Computed values

We ran rVV10 on VPd7 (I4/mmm, No. 139) (under uniaxial strain of +2% in the [110] direction, other dimensions fixed) and found that its average DOS within approximately ±0.2 eV of the Fermi level is 1.053 states/eV per atom.
When V2Co (I4/mcm, No. 140) is calculated with DFT (PBEsol), the lowest q = 0 optical phonon frequency ν_opt (minus sign if imaginary) is 163.4 cm-1, the phonon-induced electrical resistivity parallel to the basal plane at 300 K is 71.52 micro-ohm cm, the c-axis ρe-ph at 300 K is 66.80 micro-ohm cm, the electron-phonon coupling strength λ is 0.621 and the electronic mean free path at T = 300 K is 1.739 nm.
When LaRuZn (P-6m2, No. 187) is calculated with DFT (r2SCAN), the E_form is -0.19 eV per atom.
We ran vdW-DF-cx on rhombohedral BiFeO3 and found that its calculated smallest valence-to-conduction band gap at the same k-point is 0.836 eV.
We ran r²SCAN-L on CePt5 (P6/mmm, No. 191) and found that its cell volume per atom is 18.8 Å³ per atom. In the lab, it shows a volume of 18.19 Å³/atom (diffraction).
We ran HISS on Ti2TaSn (Cmcm, No. 63) and found that its cell volume per atom is 17.6 Å³ per atom.
When SiC (Imm2, No. 44) (+2.25% biaxial strain parallel to (010), zero out-of-plane strain) is calculated with DFT (r2SCAN), the energy difference ΔE with respect to the unstrained lattice is 17.07 meV per atom and the average of the two in-plane principal stresses (tension taken as positive) is 10.72 GPa.
We ran SevenNet-l3i5 (machine-learned potential) on VPt (Cmmm, No. 65) and found that its E_form is -0.56 eV per atom.
We ran OFR2 on MgSnTe2 (R-3m) (at 1.5 GPa) and found that its average DOS within approximately ±0.2 eV of the Fermi level is 0.022 states/eV per atom.
When CaIn2O4 (P21/m, No. 11) is calculated with LMBJ, the CBM effective mass is 0.47 m_e.
We ran r²SCAN+SOC on Ti2Sn (P63/mmc, No. 194) (remark: doubtful: the average over energy may be far from the value at the Fermi level itself, and can even change the other way) and found that its average DOS within approximately ±0.2 eV of the Fermi level is 0.470 states/eV per atom.
When Cu2B2S3Se (C2) is calculated with DFT (r2SCAN), the CBM effective mass is 0.44 m_e.